Computed values

Calculations on Pb3Si5 (Pmm2, No. 25) ((001) in-plane biaxial strain of -1%) with GGA-PBE yield a cell volume per atom of 27.3 Å³ per atom.
Calculations on La5AgPb3 (P63/mcm, No. 193) with MACE-MPA-0 (machine-learned potential) yield a cell volume per atom of 32.7 Å³ per atom.
With PBEsol+U, we obtain for manganese(IV) oxide (P42nm, No. 102) a cell volume per atom of 9.4 Å³ per atom. In experiments on MnO2 (P42/mnm), the volume is 9.25 Å³/atom (diffraction).
Calculations on zirconium monotelluride (P-6m2, No. 187) with optB86b-vdW yield a cell volume per atom of 23.9 Å³ per atom. As measured, it has a volume of 23.68 Å³/atom (diffraction).
With GFN1-xTB (tight binding), we obtain for Ru7Co (P4/mmm) (-0.8% uniaxial strain along [001]) a cell volume per atom of 13.5 Å³ per atom.
With GGA-PBE, we obtain for B2 nickel monoaluminide (+2.4% uniaxial strain parallel to [001]) a cell volume per atom of 12.2 Å³ per atom. Measurements on unstrained NiAl (Pm-3m) find a volume of 11.96 Å³/atom (diffraction).
With SevenNet-l3i5 (machine-learned potential), we obtain for CoAgAl2 (P4/mmm) a cell volume per atom of 14.1 Å³ per atom.
Calculations on Hf3TiO8 (P-43m) with GGA-PBE yield a cell volume per atom of 10.9 Å³ per atom.
Calculations on Sn5Ge3 (P-43m) (-2.4% biaxial strain in the (001) plane) with MACE-MPA-0 (machine-learned potential) yield a cell volume per atom of 29.9 Å³ per atom.
With PET-OMat-S (machine-learned potential), we obtain for Nb2AlC MAX phase (P63/mmc) (-1% biaxial strain in the (11-20) plane) a cell volume per atom of 14.6 Å³ per atom.
Calculations on Sn2Ge3Si3 (Cm, No. 8) (-0.8% uniaxial strain parallel to [001]) with r2SCAN+rVV10 yield a cell volume per atom of 24.3 Å³ per atom.
With PET-MAD-S 1.6 (machine-learned potential), we obtain for Sn3GeSi2N8 (Pm, No. 6) ((001) in-plane biaxial strain of -1%) a cell volume per atom of 13.5 Å³ per atom.